Computed values

| Formula | Space group | System | Method | Remark | Result | lab value |
|---|---|---|---|---|---|---|
| RhSnS | P21/c | - | MACE-MPA-0 (machine-learned potential) | - | Voigt–Reuss–Hill shear modulus 55.19 GPa; isotropic Young's modulus in the Voigt–Reuss–Hill (VRH) scheme 143.4 GPa; νH 0.299; longitudinal sound speed in the polycrystalline material 5.124 km s⁻¹; shear sound speed (polycrystalline) 2.742 km s⁻¹; Debye characteristic temperature from elastic data 340.9 K | - |
| Ta2Zr2In2AlGa | P4mm | periodic 2/2 multilayer | PET-OMAD-S (machine-learned potential) | - | volume 18.6 Å³ per atom | - |
| CMo2 | P-3m1 | - | r2SCAN | - | electronic density of states near the Fermi level (within about 0.4 eV) 0.510 states/eV per atom | - |
| YCo3Ni2 | P6/mmm | - | PBEsol | doubtful | electronic density of states near the Fermi level (within about 0.4 eV) 1.287 states/eV per atom | - |
| MgAs2 | I4122 | - | HSEsol | - | me* 0.15 m₀ | - |
| PtAuAg2 | R-3m | periodic 4/4 multilayer | PBEsol | - | formation enthalpy -0.05 eV atom⁻¹ | - |
| Sr2La2CoRh | Amm2 | periodic 1/1 multilayer | HSE06 | - | formation enthalpy -0.13 eV atom⁻¹ | - |
| Os4Ga | I4/m | - | r2SCAN | - | density ρ 19.51 g/cm3; ⟨dNN⟩ 2.674 angstrom; unit cell dimension a 6.073 angstrom; lattice parameter c 3.834 angstrom; mean interatomic distance between gallium and its 12 nearest neighbouring atoms 2.723 angstrom | - |
| AgHgAlGaO4 | P-6m2 | periodic 2/2 multilayer | SevenNet-l3i5 (machine-learned potential) | - | bulk elastic modulus 128 GPa | - |
| Ti2Co4CuRh | P4/mmm | periodic 1/1 multilayer | r2SCAN | doubtful | electronic density of states near the Fermi level (within about 0.4 eV) 0.534 states/eV per atom; spin polarisation of the electronic states near the Fermi level -80.04 %; Voigt–Reuss–Hill shear modulus 92.98 GPa; isotropic Young's modulus in the Voigt–Reuss–Hill (VRH) scheme 239.0 GPa; C11 283.1 GPa; C12 172.6 GPa | - |
| ZnGePSb | Cc | - | HSE06 | - | calculated bandgap energy 1.24 eV | - |
| Cu3FeS4 | P-43m | - | r2SCAN | - | bulk elastic modulus 44 GPa | - |
| Pb5SnS6 | P4/mmm | - | PBEsol | - | volume 25.4 Å³ per atom | - |
| Ti2Mn | I4/mmm | - | WC | - | electronic density of states near the Fermi level (within about 0.4 eV) 1.377 states/eV per atom | - |
| MgHfZr | P2/m | 1 + 1 superlattice | MS-B86bl | doubtful: it includes the strain energy of another functional's geometry | formation enthalpy 0.04 eV atom⁻¹ | - |
| PuSn2 | P6/mmm | - | r2SCAN | - | volume 26.3 Å³ per atom | - |
| CuAgCd10 | P4/mmm | periodic 2/2 multilayer | PBEsol | - | electronic density of states near the Fermi level (within about 0.4 eV) 0.346 states/eV per atom | - |
| LuScMn2Ru2Si4 | C222 | - | optPBE-vdW | - | net spin moment 0.54 μB per atom | - |
| Ta3Ti3WIr5 | Cmmm | periodic 2/2 multilayer | r²SCAN+SOC | - | electronic density of states near the Fermi level (within about 0.4 eV) 0.683 states/eV per atom | - |
| CoPt3 | Pm-3m | - | rVV10 | - | formation enthalpy -0.04 eV atom⁻¹ | - |
| Cu3FeSe2S2 | P-42m | periodic 2/2 multilayer | PBEsol | - | electronic density of states near the Fermi level (within about 0.4 eV) 0.479 states/eV per atom; spin polarisation of the electronic states near the Fermi level 59.64 %; largest atomic spin magnetic moment 2.637 μ_B; spin-orbit-induced magnetic anisotropy energy (positive for an easy axis) -0.014 meV/atom; magnetocrystalline anisotropy energy density (positive for an easy axis) -0.114 MJ/m³; orbital moment of the most magnetic element 0.042 μ_B | - |
| sudovikovite (platinum diselenide) | - | - | BEEF-vdW | doubtful: it relaxed to a cell whose proportions differ from the given one's by over 8% | Voigt–Reuss–Hill shear modulus 14.68 GPa; isotropic Young's modulus in the Voigt–Reuss–Hill (VRH) scheme 35.72 GPa; C11 125.0 GPa; C12 35.70 GPa; C13 8.23 GPa; C33 2.84 GPa | PtSe2 (layered, P-3m1): C33 31.8 GPa (film, low-frequency Raman and coherent phonon spectroscopy) |
| LuVCo4 | F-43m | - | PBEsol+SOC | doubtful | electronic density of states near the Fermi level (within about 0.4 eV) 1.517 states/eV per atom; largest atomic spin magnetic moment 1.101 μ_B; maximum on-site orbital magnetic moment (absolute value) 0.053 μ_B | - |
| BaAlSnH | P3m1 | - | r2SCAN | - | calculated bandgap energy 0.89 eV | - |